At the DFT-r2SCAN level, Hf3Zr9Mo3C13F2 in P1 (close pair) shows a closest separation of the F atom pair of 3.278 Å.

At the DFT-r2SCAN level, tetragonal Mg₂NiAg in #123 shows a mean density of states in a window of roughly ±0.4 eV centred on EF of 0.400 states/eV per atom.

At the LAK level, Ga incorporated on the Fe sublattice (next to 8 Fe) in D03 triiron aluminide (x_Ga = 16.7%) (remark: doubtful: the cells may differ in a second way, such as a distortion that only some of them made, so their differences needn't come from the stated change) shows a mean density of states in a window of roughly ±0.4 eV centred on EF of 0.497 states/eV per atom, a spin polarization near the Fermi level of -46.00 %, a net spin magnetic moment per cell of 12.99 Bohr magnetons and a largest local spin magnetic moment μ_spin of 2.874 Bohr magnetons.

According to WC, trigonal Ba₃SrNb₂O₉ in #164 has a calculated maximum bandgap in the neighbourhood of the Fermi energy of 2.862 eV and a calculated energy gap between occupied and unoccupied states of 2.862 eV.

According to mBEEF, Ru incorporated on the Al sublattice in B2 rhodium aluminide (x_Ru = 6.25%) (remark: doubtful) has a net spin magnetic moment per cell of 2.085 Bohr magnetons and a largest local spin magnetic moment μ_spin of 0.952 Bohr magnetons.

According to DFT-PBEsol, Zr3Pd5 in P4/mmm has a frequency of the lowest Γ-point optical mode (negative values denote imaginary frequencies) of 58.70 cm⁻¹.

According to DFT-HSE06, the (100) face of tetragonal W₂CoPt in #139 (film thickness 5.6 Å) (remark: doubtful) has a mean density of states in a window of roughly ±0.2 eV centred on EF of 0.719 states/eV per atom.

According to BEEF-vdW, triclinic Cd₈O₂Se₅S in #1 has an energy relative to the composition-weighted average of Cd₄OS₃ and Cd₄OSe₃ in their Pmn21 forms of 0.942 meV per atom.

According to DFT-HSE06, a neutral Sc vacancy defect (next to 6 Ag, 2 Cu and 6 Sc) in orthorhombic Sc₆Ag₅Cu in #71 (24 atoms per supercell) has a mean density of states in a window of roughly ±0.4 eV centred on EF of 0.626 states/eV per atom.

Experiment gives undoped CuAlSe2 (I-42d) a band gap of 2.67 eV (295 K). At the HSE06+D3(BJ) level, Ni substituting for Cu in CuAu-ordered CuAlSe2 in P-4m2 (1 in 8) (remark: doubtful) shows a calculated maximum bandgap in the neighbourhood of the Fermi energy of 2.004 eV.

At the r²SCAN+rVV10 level, the (111) face of cubic magnesium silicide (film thickness 14.6 Å) shows a specific surface energy of 0.78 J m-2.

At the DFT-PBEsol level, a neutral Se interstitial in triclinic K₂B₂Se₇ in #2 (44 atoms per supercell, pure elements as reference) shows a formation energy E_f of 0.94 eV.

According to BEEF-vdW, the (0001) face of rhombohedral Ta₂Co₃Au₂ in #166 (film thickness 13.3 Å) has a specific surface energy of 1.07 J m-2.

At the DFT-r2SCAN level, the (11-20) surface of MnNiF6 in R-3 (7.4 Å film) shows a magnetic moment of 0.66 Bohr magnetons per atom.

According to DFT-HSE06, a 2D sheet of monoclinic ordered GeSe₀.₇₅Te₀.₂₅ in #11 (2 ML) has an ionisation energy of 4.87 eV.

In the lab, bulk IrGe (B13, MnP type, Pnma) shows a band gap of 0 eV (a metal, no gap). According to DFT-HSE06, the (100) surface of IrGe in Pnma (8.3 Å film) has a calculated energy band gap of 0.00 eV.